rutile (titanium(IV) oxide), under an applied pressure of 10 GPa by GFN1-xTB (tight binding) -> volume 8.7 Å³/atom [experiment: TiO2 (P42/mnm) at ambient pressure: volume = 10.41 Å³/atom (diffraction)]
K2AgFeF6 (Fm-3m), +1% [111] uniaxial strain by PBE (remark: not the ground state; doubtful) -> m_h* (harmonic average over directions) 1.173 mₑ
EuTiO3 (Pm-3m) by PW91 -> maximum site-projected spin moment 6.878 μ_B
LuLaSn6 (P4/mmm) by PBE+D3 -> calculated energy band gap 0.00 eV
Pb2TiSnO6 (P4/mmm) by PBE -> bulk modulus B 150 GPa
NbIr2 (P6422), under an applied pressure of 4.5 GPa by PBEsol -> DOS within ~0.2 eV of E_F 1.015 states/eV per atom
Ni5Hg4Ga (P4/m) by PBE -> DOS within ~0.2 eV of E_F 0.605 states/eV per atom
CdHgZn2S4 (Cm), (010) biaxial strain, ε = -1.2% by r2SCAN -> m_h* (harmonic average over directions) 0.404 mₑ, energy relative to the unstrained structure 2.265 meV per atom, half-trace of the in-plane stress tensor (compression negative) -1.241 GPa
6H-SiC (P63mc), started as P63mc (form 2) by GW (G₀W₀@PBE) -> calculated energy band gap 2.87 eV [experiment: band gap = 3.0 eV (6H, indirect)]
Hf2SnGeO8 (Cmmm), +0.75% biaxial strain in the (010) plane by PBE0@PBE -> calculated E_g (direct) 4.422 eV
HfO2 (Pca21) by SCAN -> energy relative to the fluorite phase -69.19 meV per atom
BAlSb2 (P-4m2) by PBE -> volume 24.1 Å³/atom
phosphorus(III) iodide (PI3), sheet by PW91 -> softest optical mode frequency at q = 0 (negative if unstable) -41.40 1/cm
Ba3Al2Si2 (Immm), (100) biaxial strain, ε = +3% by r2SCAN -> maximum first-shell bond length around barium 3.831 Å, strain perpendicular to the (100) plane -0.882 %
TiSnPt2S8 (C2/m) by MACE-MPA-0 (machine-learned potential) -> E_form -0.54 eV atom⁻¹
InAlTe2 (R-3m) by LDA -> DOS within ~0.2 eV of E_F 0.185 states/eV per atom, average Fermi velocity 6.840 10⁵ m/s
tungsten(IV) selenide (WSe2), sheet, isotropic in-plane strain of +1% by GFN1-xTB (tight binding) -> energy relative to the unstrained structure 2.371 meV per atom, average in-plane stress (tensile positive) 1.187 N/m
GaInN2 (P4/mmm) by PBE (remark: doubtful) -> DOS within ~0.2 eV of E_F 0.119 states/eV per atom
Al2AsSb (P-4m2) by LDA -> E_form -0.28 eV atom⁻¹
YAlN2 (P-6m2) by SevenNet-l3i5+D3(BJ) (machine-learned potential) (remark: without LO-TO splitting) -> ω_max(Γ) 650 1/cm
perovskite potassium trifluoronickelate, -2.4% [110] uniaxial strain by PBE (remark: doubtful) -> effective mass of electrons 2.32 mₑ
AuSbZr2O6 (P4/mmm) by SevenNet-0 (machine-learned potential) -> E_form -1.91 eV atom⁻¹
W2Mo2SeTe7 (P3m1), (0001) biaxial strain, ε = -1% by optB88-vdW -> energy relative to the unstrained structure 2.573 meV per atom, half-trace of the in-plane stress tensor (compression negative) -1.584 GPa
Ni9Al2Ge (P4/mmm) by PBE (remark: doubtful: it includes the strain energy of another functional's geometry) -> E_form -0.37 eV atom⁻¹